Calculated properties

rhombohedral Bi$_{2}$FeO$_{6}$Ti [R3]
functional: PBEsol
volume: 12.3 Å³/atom

hexagonal BP [P6$_{3}$/mmc]
functional: GFN1-xTB (tight binding)
volume: 17.0 Å³/atom
experimental value: BP (F-43m): volume 11.68 Å³/atom (diffraction)

tetragonal Ag$_{7}$Ru [I4/mmm]
functional: MACE-MPA-0 (machine-learned potential)
volume: 17.4 Å³/atom

Au6Si [P4/mmm]
functional: PBEsol
volume: 17.2 Å³/atom

trigonal CSc$_{2}$ [P$\bar{3}$m1]
functional: rMS-RPBEl
volume: 18.6 Å³/atom

orthorhombic HfNZr$_{2}$ [Immm], -1.5% biaxial strain parallel to (001)
functional: r2SCAN
volume: 17.7 Å³/atom

orthorhombic Ti$_{5}$V [Amm2]
functional: PET-OMat-S (machine-learned potential)
volume: 16.7 Å³/atom

rutile O$_{2}$Sn, +0.8% uniaxial strain parallel to [110]
functional: r2SCAN+rVV10
volume: 12.1 Å³/atom
experimental value: unstrained O2Sn (P42/mnm): volume 11.92 Å³/atom (diffraction)

LiClF6 [R-3]
functional: PBEsol
volume: 14.2 Å³/atom

rhombohedral CaF$_{6}$Re [R$\bar{3}$], -2.4% uniaxial strain parallel to [0001]
functional: SevenNet-0 (machine-learned potential)
remark: doubtful
volume: 19.2 Å³/atom

monoclinic HfS$_{8}$TiVZr [P2/m]
functional: rev-vdW-DF2
volume: 20.0 Å³/atom

monoclinic BiCuTe [C2/c]
functional: PBEsol
volume: 24.3 Å³/atom

Zr4Ti2NbBi [Amm2]
functional: HSE06
volume: 21.1 Å³/atom

orthorhombic Hf$_{2}$KLaO$_{6}$ [Amm2], at 2.5 GPa
functional: PBEsol
volume: 13.4 Å³/atom

CdHg7Te8 [R3m]
functional: MACE-MPA-0 (machine-learned potential)
volume: 37.0 Å³/atom

tetragonal Ge$_{2}$IrLaMg [I$\bar{4}$m2]
functional: HSE06
volume: 19.5 Å³/atom